Calculated properties

formula, space group, theory, remark, average volume per atom [A^3/atom], expt.
ZnHgSe2, Cm, HSE06, -, 26.1, -
WMoSSe3, P21/m, rev-vdW-DF2, -, 20.0, -
Hf2PdNiSi2, R3m, PBEsol, -, 16.9, -
Ag4In, R-3m, PET-OMat-S (machine-learned potential), -, 19.2, -
Bi3TeS3, Cm, r2SCAN+D3(BJ), -, 27.8, -
RuNi3Pt2, Amm2, SevenNet-0 (machine-learned potential), -, 13.2, -
CuIrS2, P21/m, PET-OMat-S (machine-learned potential), -, 18.7, -
Au7CdInGa2, C2, SevenNet-0 (machine-learned potential), -, 20.0, -
Fe4Ir4Mn4AlGa3, P-43m, LDA, doubtful, 12.0, -
In2PSb, Cm, r²SCAN, -, 30.1, -
BaSr2Sc2O6, I4/mmm, r2SCAN+D3(BJ)-ATM, -, 15.7, -
FeB-type LaSi, Pnma, r²SCAN, -, 25.8, volume = 25.16 Å³/atom (diffraction)
Ni6Co2Cu3Al, Immm, MACE-MPA-0 (machine-learned potential), -, 11.3, -
Hf3ScZn2Al6, R3m, PET-OMAD-S (machine-learned potential), -, 16.7, -
Ba2ZnSb2, Cmc21, PBEsol, -, 35.0, "Ba2ZnSb2 (Ibam): volume = 35.37 Å³/atom (200 K, diffraction)"
LuAP (LuAlO3), -, PET-OMat-S (machine-learned potential), -, 10.1, -